Relaxed structures from a DFT study of interstitial Co in Nb2O5 (C2/c)

They can include metastable forms and reference structures, such as a clean host or a free molecule. Learned potentials proposed many of the starting structures, and made any amorphous part.

A periodic cell (CoNb48O120, charge +2, atomic moments summing to 2.9 μB), relaxed in r2SCAN with forces of up to 0.17 eV/Å left:
169
Lattice="-12.7944 0 -0.0595 -3.5454 7.3394 -10.813 -3.5454 -7.3394 -10.813" pbc="T T T"
O -17.424 -0.368 -20.978
O -7.436 0.423 -20.269
O -10.252 -0.366 -19.627
O -12.77 0.286 -19.138
O -15.62 -0.284 -18.764
O -18.144 0.358 -18.278
O -11.749 -2.081 -18.246
Nb -9.946 -1.178 -17.57
Nb -6.38 -1.18 -17.569
O -8.163 -0.449 -17.57
Nb -16.341 1.248 -17.595
Nb -12.783 1.247 -17.589
O -14.557 1.987 -17.602
O -17.363 2.801 -16.966
O -17.373 -2.079 -16.949
O -10.972 0.363 -16.928
O -7.093 -2.735 -16.418
O -13.508 -0.288 -16.45
O -7.102 2.168 -16.437
O -16.337 0.276 -16.056
O -9.943 -2.169 -16.043
O -9.924 2.726 -16.048
O -12.469 -2.804 -15.551
O -12.46 2.081 -15.559
O -6.073 -0.357 -15.523
O -8.871 -4.452 -14.888
Nb -10.65 -3.722 -14.887
Nb -7.079 -3.742 -14.9
O -15.292 -2.001 -14.907
Nb -17.078 -1.262 -14.902
Nb -13.523 -1.271 -14.913
O -8.876 0.453 -14.859
Nb -10.649 1.203 -14.899
Nb -7.093 1.202 -14.899
O -15.265 2.897 -14.91
Nb -17.051 3.623 -14.92
Nb -13.483 3.628 -14.907
O -5.304 -2.81 -14.2
O -11.683 -0.368 -14.24
O -5.288 2.081 -14.204
O -11.672 4.523 -14.233
O -14.211 -4.622 -13.742
O -7.827 -2.174 -13.748
O -14.203 0.275 -13.746
O -7.801 2.74 -13.73
O -14.192 5.171 -13.747
O -17.053 -5.178 -13.383
O -10.646 -2.732 -13.354
O -17.069 -0.278 -13.365
O -17.042 4.618 -13.391
O -10.65 2.159 -13.349
O -13.189 -2.095 -12.867
O -13.17 2.806 -12.858
O -6.787 -4.538 -12.837
O -6.793 0.372 -12.844
O -6.765 5.27 -12.848
Nb -11.437 -1.153 -12.301
Nb -11.363 -6.077 -12.187
Nb -7.799 -6.102 -12.213
O -9.576 -5.354 -12.184
Nb -14.213 -3.654 -12.201
Nb -4.974 -3.662 -12.17
O -15.994 -2.912 -12.208
Nb -7.713 -1.201 -12.236
Nb -14.203 1.276 -12.216
Nb -4.972 1.286 -12.161
O -15.987 2.001 -12.204
Nb -11.364 3.716 -12.189
Nb -7.785 3.743 -12.208
O -9.581 4.441 -12.192
Nb -14.183 6.158 -12.215
Nb -4.955 6.173 -12.183
O -9.59 -0.532 -12.081
O -12.385 0.366 -11.556
O -12.391 -4.525 -11.538
O -6.034 -2.094 -11.511
O -5.998 2.824 -11.52
O -12.385 5.252 -11.536
O -14.912 -0.274 -11.056
O -14.909 4.617 -11.05
O -14.914 -5.185 -11.044
O -8.512 2.186 -11.042
O -8.513 7.049 -11.031
O -8.559 -2.71 -10.939
O -11.357 -2.154 -10.659
O -11.346 2.723 -10.655
O -11.361 -7.056 -10.65
O -4.978 -4.626 -10.626
O -5.054 0.281 -10.632
O -4.952 5.187 -10.637
O -13.879 -2.809 -10.17
O -13.876 2.085 -10.165
O -7.488 -5.295 -10.148
Co -9.704 -1.297 -10.079
O -7.614 -0.388 -10.08
O -7.482 4.536 -10.143
Nb -14.906 -6.18 -9.51
Nb -5.662 -6.189 -9.462
O -10.297 -4.434 -9.479
Nb -12.115 -3.744 -9.492
O -3.92 -1.971 -9.469
Nb -14.917 -1.261 -9.523
Nb -5.709 -1.26 -9.451
O -10.271 0.464 -9.465
Nb -12.103 1.22 -9.483
O -3.893 2.906 -9.465
Nb -14.901 3.645 -9.512
Nb -5.652 3.678 -9.483
O -10.292 5.35 -9.487
Nb -12.076 6.075 -9.489
Nb -8.509 6.074 -9.492
Nb -8.479 -3.84 -9.42
Nb -8.444 1.343 -9.445
O -13.09 -0.352 -8.863
O -13.105 -5.274 -8.837
O -6.723 -2.816 -8.806
O -6.687 2.102 -8.815
O -13.101 4.531 -8.839
O -2.827 -4.619 -8.307
O -9.258 -2.144 -8.329
O -2.826 0.281 -8.313
O -9.269 2.766 -8.318
O -2.834 5.174 -8.293
O -12.076 -2.722 -7.981
O -5.689 -5.173 -7.945
O -5.697 -0.273 -7.924
O -12.066 2.178 -7.946
O -5.673 4.626 -7.932
O -14.589 -2.082 -7.486
O -14.589 2.809 -7.47
O -8.207 -4.524 -7.438
O -8.202 0.379 -7.403
Nb -6.373 -3.619 -6.768
Nb -2.809 -3.628 -6.777
O -4.599 -2.896 -6.775
Nb -12.791 -1.184 -6.804
O -10.995 -0.457 -6.792
Nb -2.822 1.262 -6.774
O -4.604 1.99 -6.763
Nb -12.808 3.726 -6.784
Nb -9.236 3.745 -6.754
O -11.014 4.454 -6.776
Nb -9.208 -1.153 -6.736
Nb -6.391 1.267 -6.736
O -13.808 0.361 -6.157
O -7.409 -2.088 -6.117
O -7.423 2.814 -6.117
O -9.933 -2.728 -5.629
O -3.537 -0.289 -5.625
O -9.94 2.172 -5.62
O -12.784 -2.174 -5.276
O -12.79 2.729 -5.26
O -6.378 0.279 -5.211
O -2.508 -2.816 -4.729
O -8.905 -0.367 -4.736
O -2.511 2.07 -4.727
O -5.315 -2.004 -4.075
Nb -7.096 -1.277 -4.056
Nb -3.53 -1.274 -4.093
O -11.715 0.448 -4.103
Nb -13.496 1.172 -4.115
Nb -9.932 1.184 -4.088
O -1.731 -0.364 -3.407
O -8.133 2.085 -3.42
O -4.261 0.273 -2.937
O -7.096 -0.285 -2.529
O -9.619 0.362 -2.047
O -12.424 -0.446 -1.411
O -2.443 0.362 -0.707

A periodic cell (CoNb48O120, charge +4, atomic moments summing to 1 μB), relaxed in r2SCAN:
169
Lattice="-12.7944 0 -0.0595 -3.5454 7.3394 -10.813 -3.5454 -7.3394 -10.813" pbc="T T T"
O -17.455 -0.382 -21.015
O -7.454 0.451 -20.293
Nb -18.44 0.98 -20.18
O -10.245 -0.366 -19.613
O -12.768 0.276 -19.157
O -15.682 -0.273 -18.803
O -11.754 -2.092 -18.253
O -18.211 0.407 -18.277
Nb -9.949 -1.215 -17.557
O -8.169 -0.467 -17.569
Nb -16.295 1.305 -17.631
Nb -12.739 1.255 -17.621
O -14.537 2.01 -17.619
Nb -6.412 -1.24 -17.536
O -17.383 -2.087 -16.96
O -17.37 2.807 -16.995
O -10.976 0.343 -16.932
O -13.517 -0.284 -16.484
O -7.082 2.152 -16.46
O -7.141 -2.757 -16.422
O -16.322 0.29 -16.09
O -9.939 2.714 -16.051
O -9.943 -2.179 -16.013
O -12.478 -2.808 -15.561
O -12.455 2.064 -15.57
O -6.078 -0.374 -15.53
Nb -17.03 -1.195 -14.958
O -8.92 -4.466 -14.877
Nb -10.72 -3.706 -14.87
Nb -7.178 -3.735 -14.879
O -15.284 -2.003 -14.879
Nb -13.507 -1.238 -14.941
O -8.872 0.451 -14.876
Nb -10.66 1.171 -14.886
Nb -7.092 1.193 -14.9
O -15.274 2.882 -14.931
Nb -17.054 3.613 -14.904
Nb -13.488 3.606 -14.946
O -11.682 4.521 -14.252
O -5.252 -2.821 -14.185
O -11.694 -0.385 -14.221
O -5.288 2.068 -14.212
O -14.276 -4.629 -13.802
O -14.205 0.301 -13.781
O -14.218 5.161 -13.806
O -7.795 -2.188 -13.713
O -7.797 2.727 -13.734
O -17.053 -0.292 -13.383
O -10.657 2.159 -13.355
O -17.059 4.604 -13.379
O -17.047 -5.209 -13.35
O -10.702 -2.745 -13.322
O -13.227 -2.082 -12.895
O -13.177 2.827 -12.884
O -6.791 -4.547 -12.807
O -6.785 0.349 -12.83
O -6.779 5.256 -12.826
Nb -5.11 -3.608 -12.36
Nb -14.089 -3.67 -12.302
Nb -14.197 1.3 -12.253
Nb -14.213 6.113 -12.264
Nb -11.375 -6.149 -12.222
O -9.61 -5.367 -12.166
Nb -11.397 -1.158 -12.201
Nb -7.814 -1.166 -12.187
O -9.613 -0.475 -12.157
Nb -4.976 1.26 -12.157
O -15.996 1.991 -12.232
Nb -11.359 3.732 -12.229
Nb -7.789 3.699 -12.19
O -9.579 4.438 -12.195
Nb -4.975 6.158 -12.153
Nb -7.846 -6.152 -12.143
O -16.007 -3.041 -11.986
O -12.406 0.379 -11.565
O -12.395 5.257 -11.55
O -12.487 -4.567 -11.538
O -6.005 -2.113 -11.527
O -6 2.793 -11.506
O -14.92 -0.26 -11.082
O -14.921 4.599 -11.073
O -8.53 -2.728 -11.03
O -8.517 2.154 -11.027
O -8.505 7.041 -10.997
O -15.034 -5.099 -10.908
O -11.388 -7.08 -10.66
O -11.588 -2.188 -10.673
O -11.359 2.747 -10.667
O -4.931 0.238 -10.632
O -4.981 5.174 -10.62
O -4.784 -4.46 -10.514
O -7.419 -5.216 -10.154
Co -15.967 -3.713 -10.2
O -13.895 2.082 -10.176
O -14.205 -2.883 -10.101
O -7.469 -0.386 -10.137
O -7.492 4.517 -10.129
Nb -5.731 -6.178 -9.452
O -10.325 -4.426 -9.486
Nb -12.094 -3.736 -9.484
Nb -8.516 -3.689 -9.489
O -3.855 -2.104 -9.457
Nb -5.705 -1.246 -9.466
Nb -14.865 -1.03 -9.453
O -10.296 0.448 -9.499
Nb -8.507 1.188 -9.485
Nb -12.039 1.252 -9.532
O -3.901 2.9 -9.456
Nb -14.911 3.623 -9.533
Nb -5.682 3.621 -9.457
O -10.291 5.312 -9.472
Nb -12.062 6.031 -9.499
Nb -8.509 6.027 -9.45
O -13.106 -0.357 -8.866
O -13.115 4.525 -8.852
O -13.147 -5.269 -8.833
O -6.703 -2.807 -8.83
O -6.709 2.071 -8.813
O -2.935 -4.5 -8.444
O -9.231 -2.168 -8.357
O -2.952 0.305 -8.286
O -9.237 2.716 -8.329
O -2.829 5.189 -8.298
O -12.129 -2.728 -7.972
O -12.087 2.166 -7.961
O -5.677 -5.179 -7.931
O -5.67 -0.293 -7.932
O -5.689 4.6 -7.916
O -8.19 -4.533 -7.457
O -14.617 2.801 -7.462
O -14.625 -2.065 -7.425
O -8.195 0.348 -7.445
Nb -6.402 -3.641 -6.767
O -4.603 -2.902 -6.757
Nb -12.8 -1.186 -6.765
Nb -9.236 -1.195 -6.806
O -11.01 -0.466 -6.801
Nb -6.433 1.266 -6.762
Nb -12.811 3.701 -6.785
Nb -9.249 3.695 -6.788
O -11.028 4.431 -6.79
Nb -2.829 -3.597 -6.737
Nb -2.861 1.31 -6.702
O -4.633 2.002 -6.739
O -7.419 -2.093 -6.122
O -13.837 0.36 -6.149
O -7.442 2.801 -6.11
O -9.937 -2.751 -5.669
O -3.557 -0.273 -5.583
O -9.955 2.147 -5.642
O -12.785 -2.172 -5.244
O -6.407 0.271 -5.235
O -12.818 2.72 -5.249
O -8.92 -0.388 -4.767
O -2.525 -2.823 -4.739
O -2.547 2.089 -4.696
O -5.325 -2.004 -4.069
Nb -7.1 -1.294 -4.103
Nb -3.535 -1.273 -4.062
O -11.739 0.424 -4.113
Nb -9.942 1.128 -4.128
Nb -13.506 1.161 -4.099
O -1.751 -0.367 -3.393
O -8.186 2.08 -3.415
O -4.278 0.269 -2.893
O -7.122 -0.295 -2.547
O -9.66 0.351 -2.066
O -12.438 -0.467 -1.413
O -2.423 0.406 -0.689

A periodic cell (CoNb48O120, charge +5, atomic moments summing to 1.9 μB), relaxed in r2SCAN with forces of up to 0.10 eV/Å left:
169
Lattice="-12.7944 0 -0.0595 -3.5454 7.3394 -10.813 -3.5454 -7.3394 -10.813" pbc="T T T"
O -17.445 -0.391 -21.032
O -7.451 0.478 -20.316
Nb -18.427 0.96 -20.196
O -10.242 -0.372 -19.608
O -12.763 0.275 -19.166
O -15.682 -0.249 -18.827
O -11.749 -2.088 -18.263
O -18.21 0.421 -18.288
Nb -16.287 1.334 -17.66
Nb -9.943 -1.22 -17.555
O -8.166 -0.462 -17.584
Nb -12.733 1.251 -17.63
O -14.529 2.025 -17.643
Nb -6.408 -1.23 -17.547
O -17.373 -2.071 -16.974
O -17.366 2.823 -17.007
O -10.97 0.344 -16.942
O -13.517 -0.275 -16.494
O -7.079 2.159 -16.485
O -7.141 -2.751 -16.442
O -16.3 0.325 -16.108
O -9.93 2.72 -16.063
O -9.934 -2.174 -16.008
O -12.476 -2.798 -15.566
O -12.443 2.07 -15.584
O -6.07 -0.359 -15.546
Nb -17.001 -1.145 -14.998
Nb -13.467 3.616 -14.961
O -8.93 -4.473 -14.891
Nb -10.728 -3.699 -14.875
Nb -7.201 -3.733 -14.904
O -15.277 -1.993 -14.889
Nb -13.498 -1.228 -14.947
O -8.862 0.458 -14.888
Nb -10.652 1.177 -14.895
Nb -7.087 1.205 -14.915
O -15.255 2.884 -14.939
Nb -17.022 3.619 -14.908
O -11.67 4.531 -14.265
O -5.229 -2.804 -14.226
O -11.689 -0.378 -14.229
O -5.279 2.084 -14.23
O -14.275 -4.626 -13.807
O -14.197 0.308 -13.787
O -7.785 2.738 -13.751
O -14.211 5.167 -13.826
O -7.771 -2.188 -13.721
O -17.047 -0.281 -13.401
O -10.646 2.165 -13.367
O -17.044 4.617 -13.39
O -17.026 -5.203 -13.331
O -10.698 -2.74 -13.324
O -13.225 -2.077 -12.901
O -13.163 2.836 -12.895
O -6.775 -4.531 -12.817
O -6.776 0.356 -12.845
O -6.768 5.268 -12.833
Nb -5.102 -3.554 -12.454
Nb -14.083 -3.667 -12.308
Nb -14.189 1.315 -12.264
Nb -14.204 6.11 -12.282
Nb -11.372 -6.14 -12.228
O -9.604 -5.355 -12.168
Nb -7.808 -1.155 -12.197
Nb -11.394 -1.146 -12.215
O -9.604 -0.469 -12.174
Nb -4.971 1.271 -12.171
O -15.99 2.001 -12.247
Nb -11.348 3.737 -12.237
Nb -7.782 3.708 -12.204
O -9.568 4.448 -12.206
Nb -4.962 6.168 -12.161
Nb -7.841 -6.13 -12.136
O -16.002 -3.038 -11.956
O -12.4 0.388 -11.574
O -12.386 5.263 -11.56
O -12.482 -4.559 -11.542
O -5.978 -2.109 -11.528
O -5.99 2.802 -11.518
O -14.917 -0.247 -11.095
O -14.911 4.601 -11.086
O -8.52 -2.721 -11.046
O -8.508 2.162 -11.04
O -8.491 7.055 -10.995
O -15.026 -5.097 -10.907
O -11.383 -7.073 -10.668
O -11.594 -2.176 -10.68
O -11.35 2.754 -10.675
O -4.925 0.249 -10.643
O -4.974 5.186 -10.628
O -4.745 -4.412 -10.496
O -7.399 -5.202 -10.162
Co -15.973 -3.717 -10.17
O -7.465 -0.379 -10.157
O -13.887 2.092 -10.186
O -14.227 -2.87 -10.114
O -7.485 4.524 -10.142
Nb -5.752 -6.201 -9.454
O -10.314 -4.422 -9.495
Nb -12.071 -3.718 -9.499
Nb -8.506 -3.667 -9.497
Nb -5.695 -1.23 -9.474
Nb -14.866 -0.999 -9.461
O -10.291 0.457 -9.515
Nb -8.5 1.197 -9.499
Nb -12.033 1.261 -9.539
O -3.893 2.911 -9.466
Nb -14.906 3.633 -9.543
Nb -5.676 3.629 -9.468
O -10.288 5.307 -9.486
Nb -12.055 6.032 -9.511
Nb -8.513 6.02 -9.46
O -3.85 -2.088 -9.44
O -13.102 -0.346 -8.871
O -13.106 4.534 -8.857
O -13.175 -5.236 -8.844
O -6.692 -2.798 -8.843
O -6.705 2.08 -8.825
O -2.93 -4.462 -8.488
O -9.222 -2.16 -8.368
O -2.954 0.326 -8.293
O -9.237 2.724 -8.343
O -2.819 5.205 -8.314
O -5.644 -5.162 -7.955
O -12.12 -2.711 -7.987
O -12.082 2.175 -7.968
O -5.667 -0.277 -7.94
O -5.683 4.605 -7.924
O -8.173 -4.536 -7.472
O -8.19 0.357 -7.456
O -14.61 2.813 -7.471
O -14.612 -2.059 -7.444
Nb -6.413 -3.641 -6.78
O -4.595 -2.892 -6.784
Nb -12.782 -1.166 -6.774
Nb -9.223 -1.18 -6.815
O -10.998 -0.45 -6.81
Nb -6.426 1.28 -6.769
Nb -12.802 3.712 -6.794
Nb -9.243 3.697 -6.8
O -11.024 4.441 -6.8
Nb -2.827 -3.526 -6.651
Nb -2.852 1.326 -6.707
O -4.625 2.014 -6.74
O -13.832 0.367 -6.156
O -7.407 -2.089 -6.137
O -7.442 2.811 -6.118
O -9.925 -2.743 -5.684
O -3.551 -0.261 -5.585
O -9.954 2.155 -5.647
O -12.781 -2.167 -5.26
O -12.817 2.731 -5.254
O -6.403 0.278 -5.247
O -8.913 -0.383 -4.779
O -2.524 -2.806 -4.748
O -2.541 2.101 -4.696
O -5.312 -1.991 -4.08
Nb -7.091 -1.279 -4.106
O -11.738 0.431 -4.125
Nb -9.938 1.132 -4.139
Nb -13.495 1.184 -4.099
Nb -3.54 -1.228 -4.045
O -1.741 -0.348 -3.399
O -8.189 2.085 -3.419
O -4.275 0.295 -2.895
O -7.11 -0.285 -2.551
O -9.651 0.353 -2.075
O -12.425 -0.462 -1.417
O -2.407 0.426 -0.692

A periodic cell (CoNb48O120, charge +7, atomic moments summing to 1.9 μB), relaxed in r2SCAN with forces of up to 0.12 eV/Å left:
169
Lattice="-12.7944 0 -0.0595 -3.5454 7.3394 -10.813 -3.5454 -7.3394 -10.813" pbc="T T T"
O -17.442 -0.4 -21.014
O -7.452 0.453 -20.304
Nb -18.43 0.945 -20.172
O -10.248 -0.382 -19.594
O -12.771 0.269 -19.146
O -15.688 -0.259 -18.787
O -11.755 -2.104 -18.25
O -18.219 0.402 -18.271
O -8.195 -0.458 -17.586
Nb -12.744 1.215 -17.598
Nb -16.296 1.339 -17.647
O -14.539 2.011 -17.602
Nb -9.97 -1.236 -17.536
Nb -6.458 -1.234 -17.529
O -17.378 2.816 -16.991
O -17.38 -2.064 -16.924
O -10.987 0.333 -16.917
O -13.534 -0.303 -16.474
O -7.111 2.164 -16.526
O -7.142 -2.758 -16.418
O -16.317 0.329 -16.061
O -9.948 -2.182 -15.986
O -9.933 2.701 -16.044
O -12.49 -2.82 -15.555
O -6.102 -0.353 -15.567
O -12.446 2.052 -15.556
Nb -17.02 -1.165 -15.054
Nb -7.092 1.231 -14.957
O -8.93 -4.484 -14.877
Nb -7.189 -3.772 -14.892
Nb -10.728 -3.717 -14.861
Nb -13.495 -1.255 -14.926
O -8.854 0.452 -14.882
Nb -10.642 1.157 -14.87
O -15.26 2.871 -14.906
Nb -17.028 3.613 -14.892
Nb -13.471 3.58 -14.923
O -15.316 -1.975 -14.814
O -11.667 4.508 -14.251
O -5.245 -2.82 -14.219
O -11.711 -0.396 -14.219
O -5.294 2.084 -14.216
O -14.271 -4.64 -13.805
O -14.226 0.299 -13.78
O -14.203 5.153 -13.811
O -7.777 -2.212 -13.696
O -7.784 2.705 -13.732
O -17.053 4.607 -13.371
O -17.026 -5.214 -13.321
O -10.703 -2.756 -13.31
O -4.479 -0.317 -13.312
O -10.642 2.143 -13.342
O -13.23 -2.092 -12.883
O -6.748 0.302 -12.852
O -13.161 2.818 -12.876
O -6.77 -4.542 -12.806
O -6.763 5.27 -12.832
Nb -5.08 -3.559 -12.451
Nb -14.08 -3.7 -12.296
Nb -14.176 1.281 -12.253
Nb -14.191 6.104 -12.27
Nb -11.366 -6.172 -12.218
O -9.602 -5.364 -12.152
Nb -11.409 -1.169 -12.206
O -9.606 -0.48 -12.177
O -15.986 1.999 -12.228
Nb -11.361 3.727 -12.227
Nb -7.771 3.751 -12.219
O -9.567 4.411 -12.167
Nb -7.843 -6.128 -12.119
Nb -7.889 -1.313 -12.11
Nb -4.927 1.252 -12.133
Nb -4.943 6.168 -12.143
O -16.001 -3.055 -11.948
O -12.408 0.373 -11.568
O -12.481 -4.578 -11.526
O -5.987 -2.128 -11.498
O -6.114 2.705 -11.467
O -12.388 5.246 -11.543
O -14.931 -0.259 -11.093
O -14.918 4.591 -11.077
O -8.566 -2.789 -11.024
O -8.381 2.094 -11.037
O -8.487 7.043 -10.988
O -15.021 -5.11 -10.888
O -11.588 -2.193 -10.667
O -11.323 2.738 -10.664
O -11.382 -7.086 -10.648
O -4.921 0.235 -10.613
O -4.992 5.14 -10.637
O -4.745 -4.43 -10.479
Co -15.971 -3.737 -10.151
O -13.876 2.089 -10.16
O -7.407 -5.219 -10.142
O -14.222 -2.883 -10.099
O -7.471 -0.401 -10.141
O -7.492 4.51 -10.136
O -10.27 0.469 -9.56
O -10.318 -4.449 -9.453
Nb -12.081 -3.732 -9.49
Nb -14.851 -1.018 -9.458
Nb -12.074 1.291 -9.529
O -3.912 2.9 -9.467
Nb -14.93 3.645 -9.526
O -10.294 5.306 -9.466
Nb -12.062 6.033 -9.479
Nb -8.519 6.01 -9.453
Nb -5.742 -6.226 -9.442
Nb -8.515 -3.736 -9.422
O -3.841 -2.096 -9.422
Nb -5.676 -1.267 -9.448
Nb -5.699 3.62 -9.428
Nb -8.505 1.063 -9.305
O -13.089 -0.352 -8.871
O -13.176 -5.249 -8.813
O -6.707 -2.811 -8.828
O -6.706 2.065 -8.776
O -13.114 4.528 -8.835
O -2.927 -4.471 -8.48
O -9.221 -2.172 -8.352
O -9.248 2.716 -8.355
O -2.945 0.315 -8.293
O -2.83 5.19 -8.298
O -12.125 -2.722 -7.982
O -5.65 -5.172 -7.945
O -5.678 -0.283 -7.93
O -12.077 2.16 -7.941
O -5.682 4.591 -7.891
O -8.183 -4.55 -7.456
O -14.602 2.811 -7.457
O -14.609 -2.052 -7.447
O -8.199 0.334 -7.449
Nb -6.397 -3.672 -6.765
O -4.599 -2.882 -6.788
Nb -9.242 -1.266 -6.752
Nb -12.773 -1.177 -6.769
O -10.985 -0.464 -6.806
Nb -12.807 3.704 -6.776
Nb -9.251 3.675 -6.795
O -11.028 4.43 -6.774
Nb -6.374 1.284 -6.739
Nb -2.822 1.306 -6.71
O -4.599 2.018 -6.707
Nb -2.828 -3.494 -6.628
O -7.401 -2.114 -6.115
O -13.823 0.361 -6.144
O -7.439 2.79 -6.111
O -9.947 -2.787 -5.676
O -9.944 2.131 -5.652
O -3.553 -0.277 -5.601
O -12.786 -2.18 -5.258
O -6.394 0.253 -5.232
O -12.815 2.73 -5.237
O -8.91 -0.407 -4.767
O -2.534 -2.808 -4.74
O -2.535 2.078 -4.686
Nb -7.073 -1.306 -4.099
O -11.728 0.417 -4.112
Nb -9.924 1.118 -4.132
Nb -13.48 1.165 -4.084
O -5.296 -2.016 -4.044
Nb -3.542 -1.198 -4.038
O -1.735 -0.363 -3.383
O -8.184 2.066 -3.412
O -4.275 0.3 -2.891
O -7.105 -0.31 -2.539
O -9.646 0.344 -2.064
O -12.416 -0.466 -1.397
O -2.404 0.414 -0.671

A periodic cell (CoNb48O120, charge +7, atomic moments summing to 1.8 μB), relaxed in r2SCAN with forces of up to 0.16 eV/Å left:
169
Lattice="-12.7944 0 -0.0595 -3.5454 7.3394 -10.813 -3.5454 -7.3394 -10.813" pbc="T T T"
O -17.442 -0.4 -21.015
O -7.451 0.453 -20.304
Nb -18.429 0.945 -20.172
O -10.248 -0.382 -19.595
O -12.769 0.27 -19.149
O -15.688 -0.259 -18.787
O -11.756 -2.104 -18.252
O -18.22 0.404 -18.271
O -8.194 -0.458 -17.587
Nb -12.742 1.216 -17.601
Nb -16.295 1.34 -17.648
O -14.539 2.011 -17.602
Nb -9.968 -1.237 -17.537
Nb -6.456 -1.236 -17.531
O -17.378 2.815 -16.99
O -17.38 -2.063 -16.924
O -10.986 0.332 -16.918
O -13.534 -0.302 -16.475
O -7.112 2.165 -16.525
O -7.141 -2.757 -16.417
O -16.318 0.33 -16.063
O -9.947 -2.183 -15.988
O -9.932 2.7 -16.047
O -12.49 -2.819 -15.557
O -6.103 -0.35 -15.57
O -12.446 2.051 -15.558
Nb -17.02 -1.163 -15.054
Nb -7.09 1.231 -14.958
O -8.93 -4.483 -14.877
Nb -7.188 -3.773 -14.893
Nb -10.73 -3.718 -14.862
Nb -13.494 -1.254 -14.928
O -8.854 0.453 -14.886
Nb -10.642 1.157 -14.872
O -15.258 2.868 -14.904
Nb -17.025 3.614 -14.891
Nb -13.469 3.577 -14.919
O -15.316 -1.974 -14.815
O -5.245 -2.819 -14.219
O -11.712 -0.395 -14.219
O -5.292 2.085 -14.219
O -11.665 4.507 -14.249
O -14.27 -4.64 -13.804
O -14.227 0.298 -13.78
O -14.202 5.153 -13.812
O -7.778 -2.211 -13.697
O -7.778 2.699 -13.725
O -17.053 4.607 -13.371
O -17.028 -5.212 -13.321
O -10.705 -2.757 -13.31
O -4.486 -0.316 -13.316
O -10.642 2.144 -13.345
O -13.231 -2.092 -12.882
O -6.743 0.303 -12.855
O -13.159 2.817 -12.876
O -6.771 -4.541 -12.805
O -6.764 5.269 -12.833
Nb -5.081 -3.559 -12.452
Nb -14.08 -3.699 -12.295
Nb -14.174 1.28 -12.251
Nb -14.19 6.102 -12.27
Nb -11.366 -6.172 -12.217
Nb -11.411 -1.17 -12.205
O -9.609 -0.479 -12.181
O -15.983 2 -12.225
Nb -11.356 3.727 -12.226
Nb -7.766 3.748 -12.212
O -9.562 4.41 -12.166
Nb -7.843 -6.128 -12.119
O -9.602 -5.364 -12.15
Nb -7.888 -1.309 -12.112
Nb -4.927 1.26 -12.133
Nb -4.941 6.168 -12.142
O -16.002 -3.054 -11.949
O -12.407 0.373 -11.567
O -12.483 -4.578 -11.524
O -5.99 -2.127 -11.499
O -6.103 2.709 -11.468
O -12.386 5.244 -11.543
O -14.932 -0.258 -11.093
O -14.917 4.59 -11.077
O -8.566 -2.784 -11.024
O -8.42 2.097 -11.033
O -8.484 7.041 -10.989
O -15.022 -5.108 -10.887
O -11.589 -2.194 -10.667
O -11.318 2.736 -10.663
O -11.383 -7.086 -10.647
O -4.918 0.234 -10.616
O -4.991 5.142 -10.635
O -4.746 -4.428 -10.477
Co -15.972 -3.738 -10.151
O -13.876 2.088 -10.16
O -7.407 -5.218 -10.142
O -14.225 -2.883 -10.099
O -7.473 -0.389 -10.15
O -7.491 4.507 -10.136
O -10.317 -4.448 -9.453
Nb -12.08 -3.732 -9.49
Nb -5.673 -1.264 -9.454
Nb -14.849 -1.018 -9.458
O -10.278 0.457 -9.545
Nb -12.072 1.293 -9.527
O -3.911 2.897 -9.467
Nb -14.93 3.643 -9.527
O -10.293 5.306 -9.464
Nb -12.063 6.032 -9.478
Nb -8.519 6.009 -9.453
Nb -5.741 -6.226 -9.444
Nb -8.514 -3.734 -9.423
O -3.842 -2.095 -9.421
Nb -5.698 3.616 -9.43
Nb -8.513 1.059 -9.296
O -13.09 -0.353 -8.87
O -13.175 -5.249 -8.813
O -6.707 -2.807 -8.832
O -6.708 2.064 -8.776
O -13.114 4.529 -8.835
O -2.928 -4.473 -8.479
O -9.252 2.72 -8.361
O -9.222 -2.174 -8.35
O -2.944 0.313 -8.292
O -2.829 5.191 -8.301
O -12.126 -2.723 -7.982
O -5.651 -5.171 -7.948
O -5.682 -0.281 -7.934
O -12.079 2.163 -7.94
O -5.683 4.593 -7.895
O -8.182 -4.55 -7.458
O -14.603 2.812 -7.457
O -14.609 -2.053 -7.446
O -8.202 0.331 -7.446
Nb -6.399 -3.671 -6.767
O -4.599 -2.883 -6.788
Nb -12.772 -1.176 -6.768
O -10.985 -0.464 -6.8
Nb -12.807 3.704 -6.776
Nb -9.252 3.674 -6.796
O -11.028 4.432 -6.772
Nb -9.246 -1.272 -6.747
Nb -6.373 1.284 -6.738
Nb -2.82 1.306 -6.71
O -4.598 2.019 -6.707
Nb -2.829 -3.493 -6.626
O -7.401 -2.115 -6.115
O -13.823 0.361 -6.144
O -7.439 2.79 -6.114
O -9.947 -2.791 -5.674
O -9.944 2.13 -5.654
O -3.553 -0.278 -5.601
O -12.786 -2.182 -5.258
O -6.392 0.253 -5.231
O -12.816 2.731 -5.237
O -8.91 -0.41 -4.764
O -2.535 -2.81 -4.739
O -2.535 2.078 -4.687
Nb -7.072 -1.304 -4.098
O -11.728 0.417 -4.109
Nb -9.923 1.117 -4.134
Nb -13.48 1.164 -4.083
O -5.296 -2.018 -4.043
Nb -3.543 -1.197 -4.037
O -1.734 -0.364 -3.382
O -8.184 2.065 -3.412
O -4.275 0.302 -2.891
O -7.102 -0.309 -2.538
O -9.646 0.344 -2.064
O -12.415 -0.467 -1.395
O -2.403 0.415 -0.671
